Computed values

Ge2Sb2S5 in Cm, -0.8% uniaxial strain along [001]
functional: PET-OMAD-S (machine-learned potential)
mean atomic volume: 22.4 Å³/atom

bct Sn in I4/mmm, +2.4% biaxial strain in the (110) plane
functional: PET-OMat-S (machine-learned potential)
mean atomic volume: 27.9 Å³/atom
experimental value: unstrained Sn (I4/mmm): volume = 29.51 Å³/atom (diffraction)

TiSiO4 in C2, +1.5% uniaxial strain along [001]
functional: r²SCAN
mean atomic volume: 17.9 Å³/atom

SrIrCd4 in No. 51, -1.5% (001) biaxial strain
functional: GGA-PBEsol
mean atomic volume: 22.7 Å³/atom

MgZnO2 in No. 141, under uniaxial strain of +0.5% in the [100] direction
functional: GGA-PBEsol
mean atomic volume: 9.6 Å³/atom

MnFePtNi in Pmmm, +1% biaxial strain in the (001) plane
functional: PET-OMat-S (machine-learned potential)
mean atomic volume: 13.1 Å³/atom

InSc3O6 in No. 6, at a pressure of 2 GPa
functional: rev-vdW-DF2
mean atomic volume: 12.5 Å³/atom

Ca2CoGe2O7 in No. 113
functional: PBE+U
mean atomic volume: 14.1 Å³/atom

zinc-blende InSb in F-43m
functional: PET-MAD-S 1.6+D3(BJ) (machine-learned potential)
mean atomic volume: 34.4 Å³/atom
experimental value: volume = 33.85 Å³/atom (diffraction)

HgMg3S3Se in No. 156
functional: GGA-PBEsol
mean atomic volume: 24.1 Å³/atom

Sr2SnPbO6 in No. 225
functional: LAK
mean atomic volume: 14.5 Å³/atom

Pb2ZrGeO6 in No. 38
functional: revPBE
mean atomic volume: 14.5 Å³/atom

HfMoN2 in No. 187, at a pressure of 3 GPa
functional: GGA-PBE
mean atomic volume: 11.0 Å³/atom

4H-PbI2 in P63mc
functional: rev-vdW-DF2
mean atomic volume: 42.5 Å³/atom
experimental value: volume = 41.84 Å³/atom (diffraction)

Cs2CuNbSe4 in No. 70, at a pressure of 1.5 GPa
functional: PET-OMAD-S (machine-learned potential)
mean atomic volume: 30.0 Å³/atom
experimental value: Cs2CuNbSe4 (Fddd) at ambient pressure: volume = 33.39 Å³/atom (293 K, diffraction)

Mg3Zn2O5 in No. 71
functional: GGA-PBE
mean atomic volume: 9.8 Å³/atom